formula	space group	system	method	remark	result	observed
VSi5C6	P-4m2	+0.75% strain applied along the [001] axis	PET-OMAD-S (machine-learned potential)	-	cell volume per atom 10.6 Å^3/atom	-
CoCrS2Br2	-	sheet	GGA-PBEsol	-	lattice parameter along the a axis 3.415 angstrom; cell parameter along the b axis 4.516 angstrom; mean nearest-neighbour distance 2.325 angstrom; z_max − z_min of the atomic positions 5.505 angstrom	-
ordered MoS0.5Se1.5	P3m1	-	GGA-PBEsol	-	theoretical minimum direct band gap 1.193 eV	-
Co3Pt2Cu3	P4mm	shear strain of +1.8% between the [001] and [110] directions	MACE-MPA-0 (machine-learned potential)	-	energy difference ΔE with respect to the unstrained lattice 1.308 meV per atom; σ_shear 1.832 GPa	-
Pd7Ni2Cu19	P4/mmm	-	GGA-PBE	-	largest atomic spin magnetic moment 0.000 μ_B	-
hexagonal Mg2Ni	P6222	-1.2% biaxial strain in the (10-10) plane	PET-OMAD-S (machine-learned potential)	-	energy difference ΔE with respect to the unstrained lattice 2.032 meV per atom; average in-plane normal stress (+ tensile, − compressive) -1.650 GPa	-
TlInNP	R3m	at 6 GPa	GGA-PBE	doubtful	average electron speed at the Fermi level 4.038 10⁵ m/s	-
CoGe2	Cmce	+1% uniaxial strain along [010]	GGA-PBEsol	-	first-shell Co bond distance (max.) 2.508 angstrom; average strain perpendicular to the loading direction -0.269 %	-
NaKHgTe2	P-4m2	-	GGA-PBEsol	-	lowest Γ-point phonon frequency excluding acoustic modes (imaginary reported as negative) 13.60 cm⁻¹	-
ordered Ti0.5Zr0.5O2	P-4m2	-	vdW-DF-cx	-	cell volume per atom 10.5 Å^3/atom	-
ordered W0.5Mo0.5Se2	-	sheet	GGA-PBEsol	doubtful: the gap is so narrow that the bands may be crossed or inverted	theoretical bandgap energy 0.04 eV	-
TaW3CN3	Cm	-	PET-OMAD-S (machine-learned potential)	without LO-TO splitting	maximum zone-center phonon frequency (no LO-TO splitting) 741 cm⁻¹	-
β-MgPd3	-	-	GGA-PBE	-	density of electronic states g(E) within roughly 0.2 eV on either side of the Fermi level 1.003 states/eV per atom; shear modulus (VRH average) 39.48 GPa; Young's modulus (Voigt–Reuss–Hill average) 107.6 GPa; single-crystal elastic constant C11 156.6 GPa; single-crystal elastic constant C12 117.0 GPa; single-crystal elastic constant C44 62.51 GPa	-
Ge2Sb2Te5	P-1	P-1 order with 61% unlike pairs	r2SCAN+rVV10	doubtful: it includes the strain energy of another functional's geometry	energy relative to the Cm ordering 2.835 meV per atom	-
BaSrZr2O6	P4/mmm	-0.8% strain applied along the [100] axis	MACE-MPA-0 (machine-learned potential)	-	energy difference ΔE with respect to the unstrained lattice 0.821 meV per atom; uniaxial tensile stress (negative in compression) -2.202 GPa	-
2H-tungsten disulfide	P6_3/mmc	-	rev-vdW-DF2	without LO-TO splitting	maximum zone-center phonon frequency (no LO-TO splitting) 437 cm⁻¹	highest zone-centre phonon = 438 cm⁻¹ (at 300 K, by infrared reflectance, on a pressed pellet)
ordered Na0.5Li0.5Cl	P4/mmm	-3% equibiaxial strain in (001)	WC	-	energy difference ΔE with respect to the unstrained lattice 8.530 meV per atom; average in-plane normal stress (+ tensile, − compressive) -2.477 GPa	-
In2Al4As4BiP	P3m1	at 6 GPa	r²SCAN	-	cell volume per atom 23.5 Å^3/atom	-
ZrSi2N4	Cc	-	GGA-PBE	-	crystal density 4.393 g/cm3; mean nearest-neighbour distance 1.772 angstrom; lattice parameter along the a axis 6.266 angstrom; cell parameter along the b axis 9.735 angstrom; lattice constant c 5.745 angstrom; conventional unit cell angle β 118.6 deg	-
zinc-blende SiGe	F-43m	-	PET-OMAD-S (machine-learned potential)	-	cell volume per atom 21.2 Å^3/atom	-
Al6PAs3Sb2	P3m1	at 6 GPa	GGA-PBE	doubtful	m_e* 0.36 m0	-
defect chalcopyrite zinc gallium telluride	-	-	GGA-PBE	-	m_e* 0.11 m0	-
CaCdPCl	Pmm2	-	GGA-PBE	doubtful: the gap is so narrow that the bands may be crossed or inverted	theoretical minimum direct band gap 0.381 eV	-
Mo2Se3Te	P-3m1	-	optB88-vdW	-	ΔH_f -0.51 eV atom⁻¹	-